DFT results

Q: What does PBEsol0 give for rhombohedral aluminum carbide (R$\bar{3}$m, rhombohedral) (+1.8% shear strain between [0001] and [11-20])?
A: The calculated electronic band gap is 2.82 eV.
In experiments on unstrained Al4C3 (R-3m), the band gap is 3.0 eV (approximate value).

Task: estimate the N12-SX result for V7Ru (Im-3m).
Answer: calculated electronic band gap 0.00 eV

Task: estimate the optB86b-vdW result for InN$_{4}$ScY$_{2}$ (P4/mmm, tetragonal) (-1.5% biaxial strain in the (001) plane).
Answer: calculated electronic band gap 0.00 eV

Task: estimate the DD-r²SCANH result for Al$_{4}$CN$_{2}$O (I$\bar{4}$2m, tetragonal).
Answer: calculated electronic band gap 3.73 eV

Q: What does HSE06+D3(BJ) give for CdO$_{4}$Sn$_{3}$ (Amm2, orthorhombic) (-1% biaxial strain in the (001) plane) (remark: doubtful)?
A: The calculated electronic band gap is 0.51 eV.

Q: What does DD-r²SCANH give for AuO$_{6}$Sr$_{2}$Y (Fm$\bar{3}$m, cubic)?
A: The calculated electronic band gap is 4.09 eV.

Task: estimate the DD-r²SCANH result for CdSe$_{4}$Zn$_{3}$ (P$\bar{4}$3m, cubic).
Answer: calculated electronic band gap 2.31 eV
Experiment gives CdSe4Zn3 (alloy, F-43m) a band gap of 2.46 eV (film, 15 K, photoluminescence).

Task: estimate the LDA result for CaO$_{4}$Sr$_{3}$ (Pm$\bar{3}$m, cubic).
Answer: calculated electronic band gap 3.17 eV